DFT results

1. Na2CuSbS4 [Amm2]: BEEF-vdW (remark: doubtful: it includes the strain energy of another functional's geometry) energy relative to the I-42m ordering 112.1 meV per atom
2. beta-RbCuC2: DFT-r2SCAN c33 314.9 GPa, c44 1.73 GPa, ν_VRH 0.295
3. C4H4Cl2 [P-1, #2], under 4.5 GPa: GW (G0W0@HSE06) theoretical electronic band gap 4.60 eV
4. TiPt8 [I4/mmm, #139]: r²SCAN-L mean atomic volume 15.5 Å3/atom; vs experiment: volume = 14.96 Å³/atom (diffraction)
5. HfZr6In [Amm2], +1.6% uniaxial strain along [001], other dimensions held: DFT-r2SCAN nearest-neighbor distance averaged over all atoms 3.158 Å, d_min(Zr–first shell) 3.141 Å, longest Zr bond length in the first coordination shell 3.389 Å
6. Mn2C [Pnnm], -0.8% uniaxial strain along [010]: MACE-MPA-0 (machine-learned potential) mean atomic volume 9.3 Å3/atom
7. InZrCu4 [F-43m]: PET-OMAD-S (machine-learned potential) mean atomic volume 14.3 Å3/atom
8. Rb2ZnGeSe4 [P42/mcm, #132]: DFT-HSE06 E_f -0.76 eV per atom
9. NiAuCu2In8 [I4/mmm, #139]: PET-OMat-S (machine-learned potential) (remark: without LO-TO splitting) highest phonon wavenumber at q = 0 (without LO–TO splitting) 172 cm-1
10. Cs2Rb2Au2PAs [Pm, #6], using the Cs2Rb2Ag2PAs cell parameters: DFT-r2SCAN (remark: doubtful) electron effective mass m* 0.33 m₀
11. Ta5Sb [Cmmm, #65]: SevenNet-l3i5 (machine-learned potential) (remark: doubtful: it relaxed to a cell whose proportions differ from the given one's by over 8%; without LO-TO splitting) highest phonon wavenumber at q = 0 (without LO–TO splitting) 163 cm-1
12. CaSnC2O6 [R-3, #148]: SCAN mean atomic volume 13.1 Å3/atom